Computed values

With DFT (PBEsol), we obtain for Pt4Pd3NiSi8 (space group Pm) a formation energy per atom of -0.7 eV/atom.

With DFT (PBEsol), we obtain for In3 P2 Sb1 (space group C222) a mean atomic volume of 28 A^3/atom.

Experiment gives unstrained Ge (Fd-3m) a volume of 22.64 Å³/atom (298 K, diffraction). With DFT (PBEsol), we obtain for lonsdaleite germanium (-2.4% biaxial strain in the (0001) plane) a mean atomic volume of 22 A^3/atom.

Calculations on Ge2 S1 Se1 (space group R-3m) with DFT (PBEsol) yield a min. optical phonon freq. at Γ (imag. as negative) of -83.65 cm^-1.

With HSE06@PBE, we obtain for N8 Si3 Zr3 (space group R3) (-2.4% biaxial strain in the (0001) plane) a calculated energy gap of 3.9 eV.

Calculations on RhCoAs (rhodium cobalt arsenide) (space group Pnma) (+2.4% uniaxial strain along [010]) with DFT (PBEsol) (remark: doubtful: it includes the strain energy of another functional's geometry) yield a strain energy of 7.858 meV/atom.

As measured, Si3N4 (amorphous) has an electron mass of 0.5 m_e (film, approximate value). Calculations on α-trisilicon tetranitride (-1.5% uniaxial strain along [0001], other dimensions held) with DFT (PBEsol) yield an average electron effective mass of 0.67 m0.

In the lab, unstrained LiZnP (zincblende, F-43m) shows a static permittivity of 9.6. Calculations on half-Heusler lithium zinc phosphide (-2% biaxial strain in the (001) plane) with DFT (PBEsol) yield a static relative permittivity of 14.

With SevenNet-0 (machine-learned potential), we obtain for Sr2HfRuO6 (space group P4/mmm) (remark: without LO-TO splitting) an ω_max(Γ) of 703 cm^-1.

Calculations on TmCoZn2As3 (thulium cobalt zinc arsenide) (space group Pnma) with DFT (PBE) yield a formation energy per atom of -0.4 eV/atom.

With DFT (PBE), we obtain for RuMoSi4 (ruthenium molybdenum silicide) (space group Cmme) a calculated energy gap of 0.0 eV.

Calculations on MoTi2Se6 (molybdenum titanium selenide) (space group C2/m) with r²SCAN+rVV10 yield a formation energy per atom of -1.0 eV/atom.

Experimentally, Ba0.5Sr0.5TiO3 (alloy, Pm-3m) has an optical gap of 3.2 eV (film, spin-coated at 8000 rpm on Si, annealed at 850 C, Tauc plot from reflectance). Calculations on BaSrTi2O6 (space group P4/mmm) (at 6 GPa) with GW (G₀W₀@PBE) yield a calculated energy gap of 3.2 eV.

With DFT (PBE), we obtain for Lu1 S1 Se1 Tl1 (space group R3m) an average electron effective mass of 0.99 m0.

With DFT (PBE), we obtain for ZrTiGe2 (zirconium titanium germanide) (space group R-3m) (-1.6% uniaxial strain along [0001]) a calculated energy gap of 0.0 eV.

Calculations on RuNbO4 (ruthenium niobium oxide) (space group Cmmm) with DFT (PBE) yield a net magnetization of 0.0 μ_B/atom.

Calculations on ZrNbO4 (space group P4/mmm) with PBE+D3(BJ)-ATM yield a formation energy per atom of -2.9 eV/atom.

With r²SCAN+D3(BJ), we obtain for TaMo3S8 (tantalum molybdenum sulfide) (space group Imm2) (-0.75% biaxial strain in the (010) plane) a cell parameter a of 3.190 angstrom, a cell length b of 24.45 angstrom, a unit-cell edge length c of 5.528 angstrom, a crystal density of 5.587 g/cc, a mean nearest-neighbor separation of 2.406 angstrom and a smallest first-neighbour distance of tantalum of 2.426 angstrom.

Calculations on C7 Si6 Sn1 (space group R3m) (+3% uniaxial strain along [11-20]) with DFT (r2SCAN) yield an average electron effective mass of 0.39 m0.

With DFT (PBE), we obtain for V2NbMoO8 (vanadium niobium molybdenum oxide) (space group Cmmm) (+2% biaxial strain in the (100) plane) (remark: doubtful) a unit-cell edge length c of 5.936 angstrom, a smallest first-neighbour distance of oxygen of 1.963 angstrom and a distance from oxygen to the furthest atom in its first coordination sphere of 2.050 angstrom.

With SevenNet-0 (machine-learned potential), we obtain for Sr2HfNbO6 (strontium hafnium niobium oxide) (space group P4/mmm) (remark: without LO-TO splitting) an ω_max(Γ) of 679 cm^-1.

Calculations on TaNb3O8 (tantalum niobium oxide) (space group Cmmm) (+1% uniaxial strain along [001]) with DFT (PBEsol) yield a cell parameter a of 6.935 angstrom, a cell length b of 6.945 angstrom, a unit-cell edge length c of 5.831 angstrom, a crystal density of 6.950 g/cc, a mean nearest-neighbor separation of 2.012 angstrom and a smallest first-neighbour distance of niobium of 2.003 angstrom.

With LDA+U, we obtain for Mn1 P1 Te3 (space group C2) a net magnetization of 0.0 μ_B/atom.

Calculations on β-MnO2 (space group P42/mnm) (-1% uniaxial strain along [001]) with revPBE yield a net magnetization of 0.0 μ_B/atom.

Calculations on a nanosheet of moly disulfide with HSE06@PBE yield an EA of 3.7 eV.

Calculations on a nanosheet of molybdenum(IV) selenide (+2.4% uniaxial strain in its plane, at right angles to a shortest lattice vector) with PW91 yield a calculated direct band gap of 1.361 eV.

Calculations on TiPt3Se8 (titanium platinum selenide) (space group C2/m) (+1.2% biaxial strain in the (100) plane) with r²SCAN+D3(BJ) yield a mean atomic volume of 22 A^3/atom.

Calculations on Al2 C1 Te1 (space group R3m) (-2% uniaxial strain along [1-100]) with DFT (PBEsol) yield a strain energy of 2.927 meV/atom and an axial stress under uniaxial loading (tensile positive) of -2.785 GPa.

Calculations on Hf2Zr3O10 (hafnium zirconium oxide) (space group C2/m) with DFT (PBE) yield a calculated direct band gap of 3.698 eV.

Calculations on Ta2Al3C4 (space group P63/mmc) (+1% biaxial strain in the (11-20) plane) with DFT (PBEsol) yield a calculated energy gap of 0.0 eV.

With DFT (PBEsol), we obtain for Br3 Cl1 Li4 (space group Pm-3m) a calculated direct band gap of 5.253 eV.

Calculations on Cu2ScGaO4 (copper scandium gallium oxide) (space group P-3m1) with DFT (r2SCAN) yield a mean atomic volume of 12 A^3/atom.